Computed values

| Compound | Symmetry | expt. | Theory | Remark | Net moment [μB/atom] |
|---|---|---|---|---|---|
| ytterbium hexaboride (YbB$_6$) | No. 221 | - | PBE | - | 0.00 |
| NiSO$_4$·H$_2$O | No. 15 | - | revTPSS | in its own antiferromagnetic order | 0.00 |
| Mn$_2$BaSb$_2$ | No. 139 | - | revTPSS | in its own antiferromagnetic order | 0.00 |
| Heusler MnCo$_2$Ge | - | saturation moment per atom 1.245 μB (5 K, SQUID magnetometry) | PBE0 | in its own antiferromagnetic order | 0.00 |